Computed values

HSE06 predicts that tin-site gallium in Cu2CdSnS2Se2 (C2) (substituted fraction x = 1/4) (remark: doubtful: the k-mesh, or the interpolation on it, may be too coarse) has a calculated max. energy gap near EF of 1.006 eV. revM11 predicts that ordered Mg0.125Cd0.75Zn0.125Se (I-4m2) has a calculated max. energy gap near EF of 6.123 eV and a calculated HOMO-LUMO gap of 6.123 eV. HSE06 gives copper-site gold in stannite copper cadmium tin selenide (I-42m) (substituted fraction x = 1/10) a calculated max. energy gap near EF of 0.613 eV and a calculated HOMO-LUMO gap of 0.613 eV. Measurements on undoped Cu2CdSnSe4 (tetragonal, I-42m) find a band gap of 0.89 eV. TASK predicts that neutral nitrogen on the bromine site in Ba2CN2BrI (Cm) (28-atom simulation cell) has a calculated max. energy gap near EF of 2.312 eV and a calculated HOMO-LUMO gap of 2.312 eV. HSE06 gives a neutral rubidium monovacancy in ordered RbMg0.5Cd0.5F3 (Fm-3m) (30-atom simulation cell) (remark: doubtful: the run may have ended in a false, metastable or unconverged electronic or spin state) a calculated max. energy gap near EF of 6.888 eV, a calculated HOMO-LUMO gap of 0.000 eV and a maximum local spin moment of 0.111 Bohr magnetons. PBEsol predicts that Rb14BaAu5Br10 (I4/m) has a calculated max. energy gap near EF of 2.671 eV and a calculated HOMO-LUMO gap of 0.000 eV. rVV10 predicts that ordered Ga0.75Al0.25Se0.75S0.25 (P63mc) has a calculated max. energy gap near EF of 0.690 eV and a calculated HOMO-LUMO gap of 0.690 eV. HISS gives oxygen-site fluorine (next to 3 Ga and 1 Ni) in inverse spinel nickel gallium oxide (Imma) (substituted fraction x = 1/16) (remark: not the ground state; doubtful: the moment doesn't fit the electron count, so bands are partly filled on this k-mesh) a calculated max. energy gap near EF of 3.638 eV, a calculated HOMO-LUMO gap of 0.000 eV, a total magnetization of the cell of 7.75 Bohr magnetons and a maximum local spin moment of 1.753 Bohr magnetons. Measurements on NiGa2O4 (alloy, Fd-3m) find a band gap of 3.8 eV (film, spectroscopic ellipsometry). HSE06 predicts that Ca8Y15PbO32 (R-3m) has a calculated max. energy gap near EF of 2.725 eV, a calculated HOMO-LUMO gap of 1.078 eV and a maximum local spin moment of 0.218 Bohr magnetons. HSE06 predicts that Na3LaCl6 (R-3) has a calculated max. energy gap near EF of 6.755 eV and a calculated HOMO-LUMO gap of 6.755 eV. HSE12s gives Gd substituting for Ba in scheelite-type BaWO4 (I41/a) (25% Gd) (remark: doubtful: the cells may differ in a second way, such as a distortion that only some of them made, so their differences needn't come from the stated change) a calculated max. energy gap near EF of 3.837 eV and a calculated HOMO-LUMO gap of 1.462 eV. HSE06 predicts that Mg4CdZn3O8 (P3m1) has a calculated max. energy gap near EF of 2.260 eV and a calculated HOMO-LUMO gap of 2.260 eV.